Calculated properties

tetragonal GeSiS4 (space group #82), ε_[110] = +2.4%, uniaxial by MACE-MPA-0+D3(BJ) (machine-learned potential) -> volume 22.5 Å³ per atom
monoclinic Mg3Cd3S5Se (space group #8) by GGA-PBEsol -> volume 24.2 Å³ per atom
monoclinic SnSiO4 (space group #5), (001) biaxial strain, ε = -1% by MACE-MPA-0 (machine-learned potential) -> volume 18.4 Å³ per atom
trigonal Al2GaP3 (space group #156) by GFN1-xTB (tight binding) -> volume 21.8 Å³ per atom
cubic SnK4S4 (space group #215) by PET-MAD-S 1.6 (machine-learned potential) -> volume 30.4 Å³ per atom
cubic ZnMg3O4 (space group #221), ε_[111] = -3%, uniaxial by GGA-PBE -> volume 9.6 Å³ per atom
trigonal AlCuAg (space group #156), pressurized to 6 GPa by GGA-PBEsol -> volume 13.9 Å³ per atom
monoclinic Zn2SnMgO4 (space group #12), pressurized to 12 GPa by SevenNet-0 (machine-learned potential) -> volume 10.7 Å³ per atom
tetragonal silica (SiO2) (space group #92), pressurized to 4 GPa by rSCAN -> volume 12.0 Å³ per atom [observed: SiO2 (P41212) at ambient pressure: volume = 14.11 Å³/atom (10 K, diffraction)]
orthorhombic Sc2PCl (space group #69), pressurized to 6 GPa by GGA-PBEsol -> volume 17.7 Å³ per atom
trigonal ZnMg5O6 (space group #157), pressurized to 10 GPa by optB88-vdW -> volume 10.8 Å³ per atom
Y3TiO6 (space group P-62m), +1% biaxial strain in the (0001) plane by GGA-PBEsol -> volume 17.0 Å³ per atom